DFT results

1. Cs2SiCl5Br (space group I4mm, No. 107): mBEEF volume per atom 32.6 Å^3/atom
2. Li2MoO4 (space group Fd-3m): LAK volume per atom 10.8 Å^3/atom; vs experiment: Li2MoO4 (R-3): volume = 13.49 Å³/atom (150 K, diffraction)
3. Sc2PdSi2 (space group C2/m, No. 12), +2.4% [001] uniaxial strain: DFT-r2SCAN volume per atom 17.5 Å^3/atom
4. PbRu2S6 (space group P-31m, No. 162), P = 6 GPa: DFT-PBEsol volume per atom 17.3 Å^3/atom
5. CdCoAl4O8 (space group F-43m, No. 216): PET-OMat-S (machine-learned potential) volume per atom 10.3 Å^3/atom
6. CuAuLi8 (space group I41/a), -0.5% biaxial strain in the (001) plane: CHGNet 0.3.0 (machine-learned potential) volume per atom 16.1 Å^3/atom
7. HfAuZn4 (space group P6/mmm, No. 191), -1.6% [0001] uniaxial strain: DFT-r2SCAN volume per atom 15.6 Å^3/atom
8. Pd2Co3Ni2 (space group R3m, No. 160): MACE-MPA-0 (machine-learned potential) volume per atom 12.5 Å^3/atom
9. ordered YSc0.5In0.5N2 (space group C2, No. 5): PET-OMat-S (machine-learned potential) volume per atom 13.6 Å^3/atom
10. Cs2TaSBr5 (space group I4mm, No. 107): DFT-PBEsol volume per atom 33.3 Å^3/atom
11. 1T-HfSe2 (space group P-3m1, No. 164): rev-vdW-DF2 volume per atom 24.8 Å^3/atom
12. WO3 (space group Pm-3m), at 20 GPa: MS-B86bl volume per atom 13.0 Å^3/atom; vs experiment: WO3 (P21/c) at ambient pressure: volume = 13.22 Å³/atom (diffraction)